DFT results

- SnS2 (tin(IV) sulfide) (space group R-3m, rhombohedral), W at the Sn position (site 1 of 2), substitution level 1/12: optB86b-vdW calculated maximum bandgap in the neighbourhood of the Fermi energy 0.364 eV, calculated HOMO-LUMO energy gap ΔE_HL 0.000 eV [experiment: undoped SnS2 (P-3m1): band gap 2.31 eV]
- Zr3S5Se (space group P1, triclinic): r²SCAN+rVV10 calculated maximum bandgap in the neighbourhood of the Fermi energy 1.053 eV, calculated HOMO-LUMO energy gap ΔE_HL 1.053 eV
- HfSiO4 (space group I41/amd): HSE06 calculated maximum bandgap in the neighbourhood of the Fermi energy 7.239 eV, calculated HOMO-LUMO energy gap ΔE_HL 7.239 eV [experiment: HfSiO4 (amorphous): band gap 6.0 eV]
- KBa4Bi3O (potassium barium bismuth oxide) (space group I4/mcm, tetragonal), neutral Ba monovacancy (site 2 of 2), supercell of 36 atoms: PBEsol (remark: doubtful: it relaxed to a cell whose proportions differ from the given one's by over 8%) calculated maximum bandgap in the neighbourhood of the Fermi energy 0.662 eV, calculated HOMO-LUMO energy gap ΔE_HL 0.000 eV
- Ga6PAs5 (space group Pmm2, orthorhombic), Pb at the Ga position (site 3 of 4), substitution level 1/12: HSE06 calculated maximum bandgap in the neighbourhood of the Fermi energy 0.600 eV, calculated HOMO-LUMO energy gap ΔE_HL 0.000 eV
- Mg3Zn4O7 (space group R3), neutral O vacancy (site 3 of 3), 28-atom cell: RS-DDH calculated maximum bandgap in the neighbourhood of the Fermi energy 3.945 eV, calculated HOMO-LUMO energy gap ΔE_HL 3.945 eV
- ZrGeO4 (zirconium germanate) (space group C2/c, monoclinic): DD-r²SCANH calculated maximum bandgap in the neighbourhood of the Fermi energy 6.485 eV, calculated HOMO-LUMO energy gap ΔE_HL 6.485 eV
- ordered Hf0.5Zr0.5SnSe4 (space group P3m1, trigonal), Pb at the Sn position (site 1 of 2), substitution level 1/6: HSE06+D3(BJ) calculated maximum bandgap in the neighbourhood of the Fermi energy 0.687 eV, calculated HOMO-LUMO energy gap ΔE_HL 0.687 eV
- CdGeTeO6 (space group P312, trigonal), N at the O position, substitution level 1/18: SCAN+rVV10 calculated maximum bandgap in the neighbourhood of the Fermi energy 1.620 eV, calculated HOMO-LUMO energy gap ΔE_HL 1.620 eV
- Mg6MnO8 (magnesium manganese oxide) (space group Fm-3m, cubic), Na at the Mg position, Na doping level: 4.17%: r2SCAN calculated maximum bandgap in the neighbourhood of the Fermi energy 2.742 eV, calculated HOMO-LUMO energy gap ΔE_HL 0.000 eV
- alpha-copper gallium oxide, Mo at the Ga position, Mo doping level: 25%: AM05 (remark: doubtful) calculated maximum bandgap in the neighbourhood of the Fermi energy 0.294 eV [experiment: undoped CuGaO2 (R-3m): band gap 2.55 eV (powder, optical absorption)]
- YSiTe3, neutral Y monovacancy in a sheet, supercell of 40 atoms: r2SCAN calculated maximum bandgap in the neighbourhood of the Fermi energy 1.106 eV, calculated HOMO-LUMO energy gap ΔE_HL 0.000 eV
- Mg3ZnO4 (space group P-43m), N substituting for O, 1 in 16: N12 calculated maximum bandgap in the neighbourhood of the Fermi energy 2.120 eV, calculated HOMO-LUMO energy gap ΔE_HL 0.000 eV
- ordered GaTe0.5Se0.375S0.125 (space group P1, triclinic), neutral Te monovacancy (site 1 of 4), supercell of 32 atoms: HSE06+D3(BJ) calculated maximum bandgap in the neighbourhood of the Fermi energy 0.589 eV, calculated HOMO-LUMO energy gap ΔE_HL 0.589 eV
- InAl5Sb6 (space group Pm): HSE06 calculated maximum bandgap in the neighbourhood of the Fermi energy 1.667 eV, calculated HOMO-LUMO energy gap ΔE_HL 1.667 eV
- Y2CBr2 (space group R-3m, rhombohedral), Ge at the C position, substitution level 1/7: HSE06+D3(BJ) calculated maximum bandgap in the neighbourhood of the Fermi energy 1.210 eV, calculated HOMO-LUMO energy gap ΔE_HL 1.210 eV
- chalcopyrite zinc silicon arsenide: BEEF-vdW calculated maximum bandgap in the neighbourhood of the Fermi energy 0.826 eV, calculated HOMO-LUMO energy gap ΔE_HL 0.826 eV [experiment: band gap 1.7 eV (chalcopyrite, 300 K, direct)]
- CdS (cadmium sulphide) (space group R3m, rhombohedral), neutral S monovacancy (site 3 of 3), supercell of 24 atoms: DD-r²SCANH calculated maximum bandgap in the neighbourhood of the Fermi energy 2.767 eV, calculated HOMO-LUMO energy gap ΔE_HL 2.767 eV [experiment: undoped CdS (wurtzite, P63mc): band gap 2.42 eV (at Γ)]
- Ca2NiTe4O10Cl2 (space group P-1, triclinic), neutral Cl interstitial, supercell of 38 atoms: M08-HX (remark: doubtful) calculated maximum bandgap in the neighbourhood of the Fermi energy 4.397 eV
- ordered Si0.5Ge0.5 (space group Imm2, orthorhombic), Sn at the Ge position (next to 4 Si), substitution level 1/16: PBEsol calculated maximum bandgap in the neighbourhood of the Fermi energy 0.298 eV, calculated HOMO-LUMO energy gap ΔE_HL 0.298 eV [experiment: Si0.5Ge0.5 (alloy, amorphous): optical gap 1.45 eV (film, hydrogenated a-Si,Ge:H, about 50 at.% Ge, glow discharge, Tauc plot)]
- HfSn3Se8 (hafnium tin selenide) (space group P-1, triclinic): HISS calculated maximum bandgap in the neighbourhood of the Fermi energy 0.231 eV, calculated HOMO-LUMO energy gap ΔE_HL 0.231 eV
- Ba3Tb2O5Cl2 (space group I4/mmm, tetragonal): r2SCAN calculated maximum bandgap in the neighbourhood of the Fermi energy 2.517 eV, calculated HOMO-LUMO energy gap ΔE_HL 1.139 eV
- stannite Cu2CdSiTe4 (space group I-42m, tetragonal), Ca at the Cu position, substitution level 1/8: MVS calculated maximum bandgap in the neighbourhood of the Fermi energy 1.167 eV, calculated HOMO-LUMO energy gap ΔE_HL 0.000 eV
- CsYMnBr6 (space group P312), K substituting for Cs, 1 in 6: r²SCAN+rVV10 calculated maximum bandgap in the neighbourhood of the Fermi energy 3.430 eV, calculated HOMO-LUMO energy gap ΔE_HL 3.430 eV